crystal; symmetry; system; method; result; measured
B2 ScZn; Pm-3m; Ga-on-Zn substitution, 1 out of 16; LDA; N(E) within ~0.4 eV of E_F 0.872 states/eV per atom; -
Hf4NbMoC5N; P1; -; GGA-PBEsol; "N(E) within ~0.4 eV of E_F 0.395 states/eV per atom; enthalpy of mixing ΔH_mix from the Amm2 end members Hf4NbMoN6 and Hf4NbMoC6 0.726 meV/atom"; -
LaRhNiSnSb; Cmme; Bi-on-Sb substitution, 1 out of 6; MS1; N(E) within ~0.4 eV of E_F 0.553 states/eV per atom; -
Pt5SSe8Te; P3m1; -; GFN1-xTB (tight binding); N(E) within ~0.4 eV of E_F 0.304 states/eV per atom; -
PtSi2; Pnnm; Ir-on-Pt substitution, 1 out of 8; OFR2; N(E) within ~0.4 eV of E_F 0.337 states/eV per atom; -
SrMg9Ag2; P6/mmm; -; GGA-PBEsol; N(E) within ~0.4 eV of E_F 0.418 states/eV per atom; -
Ta2RuCo5; Cmmm; Zr-on-Ta substitution, 1 out of 8; r²SCAN; N(E) within ~0.4 eV of E_F 0.962 states/eV per atom; -
BaMg6Ag2Au2; Amm2; -; LDA; N(E) within ~0.4 eV of E_F 0.505 states/eV per atom; -
Hf2TiVTe8; C2/m; -; rev-vdW-DF2; "N(E) within ~0.4 eV of E_F 0.493 states/eV per atom; spin polarization near the Fermi level 33.38 %; largest local spin magnetic moment μ_spin 1.416 μB"; -
full-Heusler MnCo2Ge; -; -; AM05; "N(E) within ~0.4 eV of E_F 0.442 states/eV per atom; spin polarization near the Fermi level 54.02 %; largest local spin magnetic moment μ_spin 2.997 μB"; ordered moment = 3.25 μB (for Mn, XMCD)
B1 zirconium nitride; -; -; GGA-PBEsol; N(E) within ~0.4 eV of E_F 0.321 states/eV per atom; -
copper disulfide; R-3m; neutral antisite S on the Cu sublattice, 24-atom supercell; GGA-PBEsol; N(E) within ~0.4 eV of E_F 0.359 states/eV per atom; -